Calculated properties

ordered LiCd0.5Zn0.5F3 in R3 was studied in PBE, where its average electron effective mass equals 0.54 m_0.
Tl3AsSe2S in Cm (+0.8% uniaxial strain along [001]) was studied in PBE0@PBE, where its calculated direct gap Eg,dir equals 2.178 eV.
Within PET-OMat-S+D3(BJ) (machine-learned potential), Ba3SSe2 in P-6m2 is found to have a volume of 35 Å³ per atom.
BiSbS2I2 in Pmn21 was studied in SevenNet-0+D3(BJ) (machine-learned potential), where its ΔHf equals -0.6 eV/atom.
In experiments on unstrained ZnS (F-43m), the electronic permittivity is 5.13. In experiments on unstrained ZnS (zincblende, F-43m), the refractive index is 2.26 (at 3000 nm). zinc-blende ZnS in F-43m (ε = -2.4% along [110], all other strain components zero) was studied in RPBE, where its orientationally averaged electronic relative permittivity εr,∞ equals 5.760 and its zero-frequency electronic refractive index (directional average) equals 2.400.
tetragonal tin(II) oxide was studied in PBE+D3(BJ), where its D(E) averaged from about 0.2 eV below to about 0.2 eV above EF equals 0.033 states/eV per atom.
In the lab, Cu2CoSiS4 (I-42m) shows a = 5.269, c = 10.336 Å (295 K, powder XRD) and a density of 3.9764 g/cm³ (tetragonal, calculated from X-ray cell). Within PBEsol, Cu2CoSiS4 in I-42m is found to have a unit-cell parameter a of 5.113 Å, a c of 10.34 Å, a crystallographic density Dx of 4.208 g cm⁻³, a mean nearest-neighbour distance of 2.195 Å, a minimum distance from Cu to its nearest neighbors of 2.248 Å and a maximum first-shell Cu–neighbour separation r_max of 2.248 Å.
NaScHf2O6 in I-42m (P = 8 GPa) was studied in PBE, where its volume equals 12 Å³ per atom.